DFT results

diamond cubic Si (Fd-3m) by PBE (remark: without LO-TO splitting) => maximum zone-center phonon frequency (no LO-TO splitting) 503 1/cm [experimental value: highest zone-centre phonon = 15.56 THz, or 519 cm⁻¹ (diamond, Raman spectroscopy)]
wurtzite InN (P63mc), -1.2% biaxial strain in the (11-20) plane by GFN1-xTB (tight binding) => volume 17.2 Å³ per atom [experimental value: unstrained InN (P63mc): volume = 15.39 Å³/atom (diffraction)]